First-principles data

compound  space group  case  functional  remark  result  observed
Tl2InBiBr6  R3  neutral H interstitial, 30-atom cell  HSE  doubtful  calculated largest eigenvalue gap in the neighborhood of the Fermi level 0.880 eV  -
scheelite-type YVO₄  I4₁/a, #88  -  HSE  -  calculated largest eigenvalue gap in the neighborhood of the Fermi level 4.398 eV; calculated HOMO-LUMO gap 4.398 eV  YVO4 (I41/amd): band gap = 3.5 eV (host of activated phosphor)
α-PbO₂  Pbcn, #60  point defect Cr(Pb), site fraction 1/8  HISS  -  calculated largest eigenvalue gap in the neighborhood of the Fermi level 1.130 eV; calculated HOMO-LUMO gap 0.612 eV  undoped PbO2 (β, P42/mnm): optical gap = 1.7 eV
orthorhombic LaTaO₄  -  -  DSH  -  calculated largest eigenvalue gap in the neighborhood of the Fermi level 6.161 eV; calculated HOMO-LUMO gap 6.161 eV  -
Pb₄CdSe₂Te₃  Cm, #8  point defect I(Se) (next to 3 Cd and 3 Pb), site fraction 1/6  HSE  -  calculated largest eigenvalue gap in the neighborhood of the Fermi level 1.017 eV; calculated HOMO-LUMO gap 0.000 eV  -
Ag₂Bi₂O₂SSe  P4mm, #99  point defect Te(Se), site fraction 1/4  B1WC  -  calculated largest eigenvalue gap in the neighborhood of the Fermi level 1.201 eV; calculated HOMO-LUMO gap 1.201 eV  -
SrTaNO₂  I4cm, #108  point defect S(N), site fraction 1/8  HSE  -  calculated largest eigenvalue gap in the neighborhood of the Fermi level 2.574 eV; calculated HOMO-LUMO gap 0.000 eV  undoped SrTaNO2 (I4/mcm): band gap = 2.1 eV
Ca₂TiO₄  Fddd, #70  point defect V(Ti)⁰, 28 atoms per supercell  HSE  doubtful: the run may have ended in a false, metastable or unconverged electronic or spin state  calculated largest eigenvalue gap in the neighborhood of the Fermi level 1.402 eV; calculated HOMO-LUMO gap 1.185 eV; total magnetic moment per cell 4 Bohr magnetons; maximum local spin moment 0.987 Bohr magnetons  -
stannite Cu₂HgGeS₄  I-42m, #121  point defect Ta(Cu), site fraction 1/8  HSE  -  calculated largest eigenvalue gap in the neighborhood of the Fermi level 0.867 eV; calculated HOMO-LUMO gap 0.867 eV  undoped Cu2HgGeS4 (high-temperature orthorhombic, Pmn21): band gap = 1.6 eV
Sn3PO4F3  R3  As substituting for P, 1 in 4  HSE03  -  calculated largest eigenvalue gap in the neighborhood of the Fermi level 4.658 eV; calculated HOMO-LUMO gap 4.658 eV  undoped Sn3PO4F3 (R3): band gap = 4.31 eV (powder, 295 K, diffuse reflectance)
Pb₇Se₃Te₄  P1, #1  -  HSE  -  calculated largest eigenvalue gap in the neighborhood of the Fermi level 0.914 eV; calculated HOMO-LUMO gap 0.914 eV  -
ordered YIn₁.₅Al₁.₅N₄  P-4, #81  point defect In(Al)⁰ (site 1 of 2), 32 atoms per supercell  BLYP  -  calculated largest eigenvalue gap in the neighborhood of the Fermi level 1.163 eV; calculated HOMO-LUMO gap 1.163 eV  -
ordered MoS₀.₅Se₀.₅Te  -  point defect Bi(Se) in a sheet, site fraction 1/6  HSE  -  calculated largest eigenvalue gap in the neighborhood of the Fermi level 0.858 eV; total magnetic moment per cell 1 Bohr magnetons; maximum local spin moment 0.402 Bohr magnetons  -
Lu₂Si₂O₇  P2₁/c, #14  point defect Heᵢ⁰, 44 atoms per supercell  r²SCAN  -  calculated largest eigenvalue gap in the neighborhood of the Fermi level 5.627 eV; calculated HOMO-LUMO gap 5.627 eV  undoped Lu2Si2O7 (C2/m): optical gap = 7.15 eV (10 K, exciton peak in synchrotron VUV luminescence excitation)
Pb₃Zn₂S₂Te₃  Cm, #8  point defect Pb(Te)⁰ (site 3 of 3), 30 atoms per supercell  PBE0  -  calculated largest eigenvalue gap in the neighborhood of the Fermi level 1.371 eV; calculated HOMO-LUMO gap 1.371 eV  -
ordered Ba₀.₅Ca₀.₅CO₃  P2₁/m, #11  -  GW (G0W0@r2SCAN)  -  calculated largest eigenvalue gap in the neighborhood of the Fermi level 7.687 eV; calculated HOMO-LUMO gap 7.687 eV  -